Simulation summary

## Co2P [Pnma]
DFT-r2SCAN results
density: 7.75 g/cm³
energy above competing phases: 50 meV/atom
cohesive energy: 4.69 eV/atom
states at Fermi level: 0.25 per eV per atom
measured: density 7.546 g/cm³ (x-ray)

## (P4S4)(NH3)2 [P1, no. 1], gap: HSE06, wavelength: 589, thickness: 500
an independent-particle absorption spectrum (r2SCAN+D4, shifted to HSE06's gap) results
Abbe number: 16.5

## gamma′-trinickel aluminide
BEEF-vdW results
net magnetic moment: 0.19 μB/atom
measured: saturation moment per atom 0.0575 μB (L12)

## rhombohedral lanthanum nickel manganite [R-3, no. 148]
DFT-r2SCAN results
largest atomic moment: 2.63 μB
magnetisation: 0.50 T
lead of parallel spins over the best other order: 25 meV per magnetic atom
measured: La2NiMnO6 (P21/c): saturation moment per atom 0.424 μB (polycrystal, magnetisation at 5 K and 5 T); La2NiMnO6 (double perovskite): ordered moment 3 μB (ceramic, for Mn, neutron diffraction)

## Gd(NH2)3 [R-3c, no. 167]
r2SCAN+rVV10 results
net magnetic moment: 0.00 μB/atom

## VCo3 [Fm-3m, no. 225]
DFT-r2SCAN results
volume: 11.4 Å³/atom
measured: VCo3 (P6/mmm): volume 11.21 Å³/atom (diffraction)

## Mg6FeO8 [Fm-3m, no. 225]
r2SCAN+U results
formation energy: -2.71 eV/atom

## LiCaN [Pnma, no. 62]
an optimally tuned hybrid (PBE-based) results
calculated excess of the least direct gap over the band gap, by the optimally tuned hybrid: 0.00 eV
tuned share of exact exchange at short range: 17.3 %
spread of the Wannier function that it's tuned on: 1.97 Å²